{"formula": "tetragonal ordered In0.75Ga0.25P", "sg": "P-4m2", "case": "biaxially strained by -1.6% in the (001) plane", "xc": "HSE06@PBE", "calculated Eg [eV]": 1.35, "measured": "In0.75Ga0.25P (P63mc): band gap = 1.6 eV (nanostructure, 10 K, photoluminescence assigned to band-to-band emission)"}
{"formula": "Y2NAs", "sg": "P3m1", "xc": "PBEsol", "unit-cell parameter a [angstrom]": 4.022, "lattice parameter c [angstrom]": 6.853, "ρ_calc [g/cc]": 4.613, "mean NN distance [angstrom]": 2.381}
{"formula": "YAlO3", "sg": "R3m", "xc": "SevenNet-0 (machine-learned potential)", "lowest zone-centre optic mode frequency (negative when imaginary) [1/cm]": 184.7}
{"formula": "Ga5P3As2", "sg": "R3m", "xc": "GFN1-xTB (tight binding)", "arithmetic mean of the Voigt and Reuss shear moduli [GPa]": 35.17, "modulus of elasticity (Hill average) [GPa]": 89.14, "c11 [GPa]": 116.3, "c12 [GPa]": 41.08, "c13 [GPa]": 33.73, "c33 [GPa]": 124.8}
{"formula": "hexagonal Au-Cu-Sn compound Au2CuSn", "sg": "P-6m2", "xc": "r2SCAN", "density of states N(E) averaged over approximately EF ± 0.2 eV [states/eV per atom]": 0.330, "average Fermi velocity [10⁵ m/s]": 9.820}
{"formula": "Mn3Al", "sg": "Fm-3m", "xc": "WC", "remark": "not the ground state", "density of states N(E) averaged over approximately EF ± 0.2 eV [states/eV per atom]": 1.399, "average Fermi velocity [10⁵ m/s]": 1.598, "spin polarization near EF [%]": 26.45, "largest on-site spin moment [μB]": 0.852}
{"formula": "Ba2HgCoO4", "sg": "P4/mmm", "xc": "PET-OMat-S (machine-learned potential)", "average volume per atom [Å³/atom]": 19.3}
{"formula": "orthorhombic ordered Sn0.25Ge0.75O2", "sg": "Pmmm", "case": "biaxially strained by +1.5% in the (001) plane", "xc": "PET-MAD-S 1.6 (machine-learned potential)", "energy relative to the unstrained structure [meV atom⁻¹]": 8.905, "mean biaxial stress (tension positive) [GPa]": 9.130}
{"formula": "Sn6S5Se", "sg": "P-3m1", "xc": "MACE-MPA-0 (machine-learned potential)", "remark": "without LO-TO splitting", "highest Γ-point phonon frequency [1/cm]": 232}
{"formula": "In2GaAlO6", "sg": "P-6m2", "case": "+0.5% biaxial strain in the (0001) plane", "xc": "MACE-MPA-0 (machine-learned potential)", "average volume per atom [Å³/atom]": 11.7}
{"formula": "InAuSb2", "sg": "R3m", "xc": "PBE+D3(BJ)", "c44 [GPa]": 0.68}
{"formula": "rhombohedral magnesium cyanamide", "sg": "R-3m", "xc": "PBE", "reciprocal of the direction-averaged inverse hole effective mass [m0]": 1.218}
{"formula": "orthorhombic Mg-Zn-In compound Mg14ZnIn", "sg": "Amm2", "xc": "PET-OMat-S (machine-learned potential)", "compression modulus [GPa]": 34}
{"formula": "CaMgGe", "sg": "F-43m", "case": "-3% biaxial strain in the (111) plane", "xc": "PBEsol", "lowest zone-centre optic mode frequency (negative when imaginary) [1/cm]": 202.1}
{"formula": "rhombohedral Pb5C4Ge", "sg": "R3m", "xc": "MACE-MPA-0 (machine-learned potential)", "average volume per atom [Å³/atom]": 21.0}
{"formula": "monoclinic lead silicide Pb9Si7", "sg": "Cm", "xc": "PET-MAD-S 1.6 (machine-learned potential)", "arithmetic mean of the Voigt and Reuss shear moduli [GPa]": 20.30, "modulus of elasticity (Hill average) [GPa]": 53.09, "ν (Hill average)": 0.308, "longitudinal sound velocity vl (polycrystalline) [km s⁻¹]": 3.275, "vt (polycrystal) [km s⁻¹]": 1.726, "Debye temperature from elastic constants [K]": 182.1}
{"formula": "Zn4WO7", "sg": "F-43m", "xc": "PBEsol", "average volume per atom [Å³/atom]": 13.0}
{"formula": "tetragonal strontium zirconium niobium oxide Sr2ZrNbO6", "sg": "P4/mmm", "xc": "vdW-DF", "density of states N(E) averaged over approximately EF ± 0.2 eV [states/eV per atom]": 0.218}
{"formula": "trigonal ZrPI", "sg": "P3m1", "xc": "HSE06", "calculated Eg (direct) [eV]": 2.426}
{"formula": "tetragonal AgO4I", "sg": "I-42m", "case": "biaxially strained by +0.5% in the (001) plane", "xc": "vdW-DF-C09", "average volume per atom [Å³/atom]": 15.4, "measured": "unstrained AgO4I (I41/a): volume = 14.51 Å³/atom (diffraction)"}
{"formula": "monoclinic ordered In0.25Ga0.5Al0.25Sb", "sg": "Cm", "case": "[100] axis strained uniaxially by +0.5%", "xc": "PBE", "average volume per atom [Å³/atom]": 31.7}
{"formula": "tetragonal ordered Sc0.5Ga0.5N", "sg": "P4/mmm", "case": "biaxially strained by +4.5% in the (001) plane", "xc": "PBE", "strain perpendicular to the (001) plane [%]": -3.242}
{"formula": "Cs2CdZnO3", "sg": "Pc", "case": "+3% biaxial strain in the (100) plane", "xc": "HSE06@PBE", "calculated Eg [eV]": 2.37}
{"formula": "trigonal ordered Ti1.5Zr0.5NbN3", "sg": "P3m1", "xc": "r2SCAN", "unit-cell parameter a [angstrom]": 3.071, "lattice parameter c [angstrom]": 15.22, "ρ_calc [g/cc]": 6.745, "mean NN distance [angstrom]": 2.157, "min. Ti–1NN distance [angstrom]": 2.116, "maximum first-shell Ti–neighbour separation r_max [angstrom]": 2.158}